DFT results

Experimentally, Ti3Al (P63/mmc) has a volume of 16.72 Å³/atom (300 K, diffraction). EAM (force field) gives L12 trititanium aluminide [Pm$\bar{3}$m] a volume per atom of 17 Å³/atom.
When NaI (Fm-3m) is measured, the electron affinity is 1.5 eV. DFT-r2SCAN predicts that the (110) facet of B1 sodium iodide (t$_{film}$ = 11.3 Å) has an EA of 1.9 eV.
DFT-r2SCAN gives V$_{Si}$ (q = 0) (next to 3 Ge and 1 Sn) in trigonal SnGeSi [P3m1] (24-atom supercell) an electronic density of states near the Fermi level (within about 0.4 eV) of 0.203 states/eV per atom.
PET-OMat-S (machine-learned potential) gives tetragonal ordered Pt$_2$Si$_{0.5}$Ge$_{0.5}$ [I4$_1$/amd] a volume per atom of 16 Å³/atom.
PBE0 gives orthorhombic HfZr$_2$TiO$_8$ [C222] a theoretical largest energy gap near the Fermi level of 5.324 eV and a theoretical electronic gap between occupied and empty levels of 5.324 eV.
MS2 predicts that the (11$\bar{2}$0) facet of hexagonal ordered Hf$_{0.5}$Zr$_{0.5}$ [P$\bar{6}$m2] (t$_{film}$ = 9.5 Å) has an electron work function of 3.2 eV.
GFN1-xTB (tight binding) predicts that monoclinic In$_6$AlGaN$_8$ [Pm] has a B$_0$ of 81 GPa.
MACE-MPA-0 (machine-learned potential) predicts that Ge$_{Si}$ (q = 0) (next to 4 Ge) in orthorhombic Si$_4$CGe$_3$ [Amm2] (32-atom cell, μ$_i$ = μ$_i$(pure element)) has a defect formation energy of 0.0 eV.
r²SCAN+SOC predicts that V substituting for W in WMoS2Te2 [P3m1] (1 in 4) (remark: doubtful: it includes the strain energy of another functional's geometry) has an energy of substitution of -0.7 eV.
DFT (LDA) predicts that cubic In (indium metal) [Im$\bar{3}$m] (remark: doubtful) has an electronic density of states near the Fermi level (within about 0.4 eV) of 0.470 states/eV per atom.
DFT-PBE predicts that V$_{Ge}$ (q = 0) (site 2 of 3) in a sheet of GeP (germanium monophosphide) (36-atom supercell) has a separation of the outermost nuclei along the surface normal of 4.894 Å, an average outward displacement of the defect's nearest neighbors of -0.059 Å and a maximum host-atom displacement of 0.329 Å.
PET-OMAD-S (machine-learned potential) predicts that the (001) facet of tetragonal ordered Sc$_{0.5}$In$_{0.5}$N [I4$_1$/amd] (t$_{film}$ = 9.1 Å) has a surface formation energy of 1.1 J m-2.